* BaNiPdGa (space group P21/m), 2 + 2 superlattice: optB86b-vdW average DOS within approximately ±0.4 eV of the Fermi level 0.571 states/eV per atom
* B33 ZrPt: HSE12s calculated Eg 0.00 eV; vs experiment: band gap = 0 eV (a metal, no gap)
* full-Heusler FeCo2Al: RPA@PBEsol (remark: doubtful: it includes the strain energy of another functional's geometry) E_form -0.33 eV/atom; vs experiment: FeCo2Al (alloy, Pm-3m): formation enthalpy = -90 kJ/mol (298 K, high-temperature direct synthesis calorimetry)
* Mo3Rh (space group Pm-3n, #223): r2SCAN average DOS within approximately ±0.4 eV of the Fermi level 1.140 states/eV per atom
* Heusler TiCo2Sn (space group Fm-3m, #225): SOGGA E_form -0.46 eV/atom; vs experiment: formation enthalpy = -154 kJ/mol, or -0.398 eV/atom (powder, 298 K, high-temperature direct synthesis calorimetry)
* TiNi2Ge2 (space group I4/mmm, #139): MACE-MPA-0 (machine-learned potential) compression modulus 169 GPa
* Mn2CoSn (space group F-43m, #216): HSE06 (remark: doubtful: it includes the strain energy of another functional's geometry) E_form 0.20 eV/atom
* FeCo2Zn (space group Fm-3m): r2SCAN-L average DOS within approximately ±0.4 eV of the Fermi level 0.729 states/eV per atom, spin polarization ratio near the Fermi energy -43.70 %, maximum site-projected spin moment 2.639 μB
* CsAg2BrCl2 (space group Cmcm): r2SCAN E_form -1.13 eV/atom
* Ni3C (trinickel carbide) (space group P6322, #182): PBEsol E_form 0.01 eV/atom; vs experiment: Ni3C (R-3c): formation enthalpy = 0.09757 eV/atom (298 K)
* VB (vanadium monoboride) (space group Pnma, #62): r2SCAN average DOS within approximately ±0.4 eV of the Fermi level 0.278 states/eV per atom
* CsRbMgCdSb2 (space group Pmm2, #25), 1/1 superlattice: r2SCAN harmonic mean of the directional hole effective masses 0.421 m_0, isotropic shear modulus μ (Hill approximation) 11.44 GPa, aggregate Young's modulus Y (VRH) 28.76 GPa, isotropic Poisson ratio (VRH) 0.257, polycrystalline longitudinal sound velocity 2.746 km s⁻¹, transverse elastic wave velocity in the polycrystal 1.571 km s⁻¹
* MnCdSe2 (space group P-6m2), 4 + 4 superlattice: r2SCAN (remark: not the ground state) maximum site-projected spin moment 4.398 μB
* Cu2InGaO4 (space group R-3m, #166), 2/2 superlattice: vdW-DF2 (remark: doubtful: it includes the strain energy of another functional's geometry) E_form -1.36 eV/atom
* VMoNi4 (space group Pmmm), 1 + 1 superlattice: PBEsol E_form -0.18 eV/atom
* CsBaSb (space group P63/mmc, #194): vdW-DF-C09 E_form -1.02 eV/atom
* K2Ga2O2TeS (space group Pmm2, #25), 1/1 superlattice: r2SCAN E_form -1.23 eV/atom
* WFeCo4 (space group F-43m, #216): HSE06 calculated Eg 0.00 eV
* Ag3Au3Sn2 (space group Pmn21, #31), 2/2 superlattice: PET-MAD-S 1.6 (machine-learned potential) compression modulus 84 GPa
* Ti2SnP (space group P63/mmc, #194): WC average DOS within approximately ±0.4 eV of the Fermi level 0.729 states/eV per atom
* LiCuAl2Se4 (space group I-4): PBEsol CBM effective mass 0.17 m_0
* SrMgNi2Si2 (space group P-3m1, #164): HSE06 calculated Eg 0.00 eV
* HfBiSb (space group Pma2, #28), 2/2 superlattice: r2SCAN compression modulus 85 GPa
* W4RuRhAg2 (space group P4/mmm, #123), 1/1 superlattice: PBEsol mean atomic volume 15.1 Å³ per atom
* Sr2Au (space group Fm-3m, #225): PET-OMat-S (machine-learned potential) E_form -0.52 eV/atom
* TiCoPtAl (space group Pmma, #51): r2SCAN mean atomic volume 13.7 Å³ per atom
* InHS (space group P-1, #2): r2SCAN+D3(BJ) calculated Eg 2.07 eV
* WRu2In (space group Fm-3m): PBEsol mean atomic volume 15.3 Å³ per atom
* Ba2Cd (space group I4/mmm): r2SCAN calculated density 4.528 g/cm^3, mean nearest-neighbor separation 3.630 Å, cell parameter a 4.284 Å, length of lattice vector c 15.47 Å, average distance between Cd and its 8 nearest neighbours 3.630 Å; vs experiment: a = 4.272, c = 15.2 Å (diffraction)
* GeSeS (space group P21/c, #14), 2/2 superlattice: rev-vdW-DF2 mean atomic volume 25.9 Å³ per atom
* Ag2AlGaO4 (space group P-3m1, #164), 1/1 superlattice: OFR2 E_form -1.69 eV/atom
* Cs2PdBiSb (space group C2/m), 2 + 2 superlattice: SG4 CBM effective mass 0.22 m_0